Calculated properties

HSE06@PBE predicts that monoclinic AlGaO3 [C2/m] has a calculated bandgap of 5.2 eV. In the lab, AlGaO3 (alloy, R-3c) shows a band gap of 6.45 eV (film, XPS energy-loss onset).